Computed values

formula, space group, case, functional, remark, cell volume per atom [Å3/atom], experiment
stannite-type Cu2CdSnTe4, -, -, DFT (r2SCAN), -, 30.3, -
Yb2Eu2Bi2O, I4/mmm, -, MACE-MPA-0 (machine-learned potential), -, 28.0, -
Mn2PtCu8, C2/m, -, PET-OMat-S (machine-learned potential), not the ground state, 12.7, -
V2IrCo, R-3m, -, DFT (r2SCAN), not the ground state; doubtful, 13.2, -
SnPt2S2Se4, Cm, -, HSE06+D3, -, 22.2, -
RuSb, Pnma, +0.8% biaxial strain in the (010) plane, DFT-PBEsol, -, 18.2, unstrained RuSb (Pnma): volume 18.15 Å³/atom (diffraction)
V2Al5Fe, Cmmm, at 5 GPa, DFT-PBEsol, -, 13.7, -
MgTl2HfTe4, P4/nbm, -, DFT-PBEsol, -, 31.5, -
carbon diselenide, P4_2/mnm, 1 GPa, PET-OMat-S+D3(BJ) (machine-learned potential), -, 27.1, -
LuCuP2Se6, P-31c, -, PET-OMAD-S+D3(BJ) (machine-learned potential), -, 21.3, -
Ga4BP5, R3m, 6 GPa, DFT (r2SCAN), -, 17.5, -
Ti2W3, R-3m, -, DFT (r2SCAN), -, 16.0, -